TaWSe₈ in P422 by PBE => calculated energy band gap 0.0 eV
In₃GaSe₂S₂ in P3m1 by r2SCAN+rVV10 (remark: without LO-TO splitting) => highest phonon wavenumber at q = 0 (without LO–TO splitting) 293 cm^-1
Co2Fe3 in R-3m by PBE => magnetic moment per atom 2.2 μ_B/atom
ScBiAl₂O₆ in R3, under uniaxial strain of +1.6% in the [0001] direction, other dimensions fixed by mBJ => calculated energy band gap 4.0 eV
WSSe, freestanding sheet by r2SCAN => unit-cell parameter a 3.248 angstrom, mean distance to the closest neighbouring atom 2.455 angstrom, thickness between the outermost atoms 3.223 angstrom
SnSi₁₁ in P3m1 by LAK (remark: doubtful: it includes the strain energy of another functional's geometry) => enthalpy of formation 0.1 eV atom⁻¹
GaVS₂Se₂ in P2/m by PBEsol => magnetic moment per atom 0.1 μ_B/atom
In₂GaAlSb₄ in Cm by PET-OMat-S (machine-learned potential) => lowest Γ-point phonon frequency excluding acoustic modes (imaginary reported as negative) 32.13 cm^-1
Li₂TaNbO₆ in R3̄, under uniaxial strain of -2% in the [11̄00] direction by PBEsol (remark: doubtful) => electron effective mass 0.61 m_0
WCoCuAl in Pmm2 by EAM (force field) (remark: doubtful: it relaxed to a cell whose proportions differ from the given one's by over 8%) => V/N 14 A^3/atom
C14 Laves phase TiFe₂, under uniaxial strain of +1.2% in the [0001] direction by EAM (force field) => strain energy per atom 1.354 meV/atom, uniaxial stress (tension positive) 2.706 GPa
LuCoTeSe in P3m1 by PBE => density of states N(E) averaged over approximately E_F ± 0.2 eV 0.698 states/eV per atom, ⟨v_F⟩ 3.349 10⁵ m/s
cobalt monoboride in Pnma by PBE => V/N 8 A^3/atom [observed: volume = 7.86 Å³/atom (diffraction)]
alpha-cesium lead bromide, under uniaxial strain of -1.6% in the [111] direction by GLLB-SC => harmonic mean of the directional hole effective masses 0.199 m_0 [observed: unstrained CsPbBr3 (Pnma): hole mass = 0.24 m_e (single crystal, angle-resolved photoelectron spectroscopy)]
ScBN2 in R3m, on the lattice of GaBN2 by PBEsol (remark: without LO-TO splitting) => highest phonon wavenumber at q = 0 (without LO–TO splitting) 1173 cm^-1
VPtNi in Imm2, -3.6% (010) biaxial strain by PBE => maximum first-shell bond length around nickel 2.646 angstrom, strain along the (010) plane normal 4.703 %
TiCo in Pm-3m, -0.75% biaxial strain in the (001) plane by MEAM (force field) => V/N 12 A^3/atom
NbMoS4 in P-6m2 by LDA => V/N 18 A^3/atom
ScTaCd₂As₂ in F222 by PBEsol (remark: doubtful) => density 9.026 g/cm³
CuBr in P63mc, on the lattice of CuCl by PBE => mean distance to the closest neighbouring atom 2.337 angstrom, average distance from the Br site to its 4 nearest neighbors 2.349 angstrom
SnSe2, sheet by LDA => electron effective mass 0.31 m_0
Ge₂Bi₂O₅ in P3̄m1 by r2SCAN => density of states N(E) averaged over approximately E_F ± 0.2 eV 0.073 states/eV per atom
TiTaNbC₃ in I4mm, +0.8% (001) biaxial strain by CHGNet 0.3.0 (machine-learned potential) => strain energy per atom 1.777 meV/atom, avg. in-plane stress (+ = tension) 3.322 GPa
ZrTaC2 in Pmm2 by PBEsol => maximum first-shell bond length around carbon 2.340 angstrom
Cs₃KAg₂Sb₂ in Pm, -3% (001) biaxial strain by HSE06@PBE => calculated minimum direct energy gap 1.630 eV
YMo₆S₈ in R3̄ by LDA => V/N 17 A^3/atom
wurtzite copper(I) iodide in P6₃mc, under uniaxial strain of +2% in the [0001] direction by AM05 (remark: doubtful) => uniaxial stress (tension positive) 1.383 GPa
SnTi₂O₆ in C2 by WC (remark: doubtful) => harmonic mean of the directional hole effective masses 3.247 m_0
TiMoN₂ in P3m1, -1.5% (101̄0) biaxial strain by PBEsol => lattice parameter c 16.24 angstrom, density 7.569 g/cm³, mean distance to the closest neighbouring atom 2.111 angstrom, distance from molybdenum to the closest atom in its first coordination shell 2.147 angstrom, maximum first-shell bond length around molybdenum 2.162 angstrom, strain along the (101̄0) plane normal 1.064 %
Al2NP in P3m1 by LDA => V/N 15 A^3/atom
Ir₂Ni₂SiGe₃ in Pm, pressure: 8 GPa by PBEsol => maximum first-shell bond length around germanium 2.763 angstrom, volume change -3.997 %
BaAlSiH in P3m1, -0.5% (0001) biaxial strain by PET-MAD-S 1.6 (machine-learned potential) => V/N 21 A^3/atom